Computed values

rhombohedral BP (space group No. 166)
functional: GW (G0W0@PBEsol)
calculated minimum direct energy gap: 3.149 eV
experiment: BP (F-43m): smallest direct gap 4.25 eV (film, photo- and electroreflectance)

Cd4SSe3 (space group Pm), +0.8% biaxial strain in the (001) plane
functional: revTPSS
calculated minimum direct energy gap: 0.830 eV

hexagonal ZnCaOS (space group No. 186), uniaxially strained by -0.75% along [11-20]
functional: SCAN0
calculated band gap E_g: 5.05 eV
experiment: unstrained ZnCaOS (P63mc): band gap 3.7 eV (experimental value quoted from Sambrook et al. 2007)

trigonal Ga2NiO4 (space group No. 164)
functional: DFT-HSE06
remark: doubtful: it includes the strain energy of another functional's geometry
formation energy: -1.73 eV/atom

YAl2S3 (space group P-3m1)
functional: PET-OMat-S (machine-learned potential)
lowest optical phonon frequency at Γ (imaginary shown as negative): 73.46 cm⁻¹

Si3GeSn2 (space group I-4m2), +3% biaxial strain in the (001) plane
functional: DFT-PBEsol
average volume per atom: 25.7 Å3/atom

TeSe3O12 (space group P2), +1.5% shear strain between [001] and [010]
functional: RS-DDH+SOC
calculated band gap E_g: 3.37 eV

antifluorite K2S, uniaxially strained by +3% along [111]
functional: WC
energy difference ΔE with respect to the unstrained lattice: 1.641 meV/atom
applied uniaxial stress (σ > 0 for tension): 0.671 GPa

Ga4Al2AsP5 (space group Cm)
functional: optPBE-vdW
average electron effective mass: 0.21 m_e

Sn2TeS3 (space group R-3m)
functional: B1WC
calculated band gap E_g: 0.79 eV

monoclinic AlInSe2 (space group No. 12), lattice fixed to that of InAlS2
functional: DFT-r2SCAN
average nearest-neighbor distance: 2.460 Å
Se-site bond length averaged over the 2 nearest neighbours: 2.342 Å

monoclinic MoW2Ta3 (space group No. 10)
functional: HISS
electronic density of states near the Fermi level (within about 0.2 eV): 0.545 states/eV per atom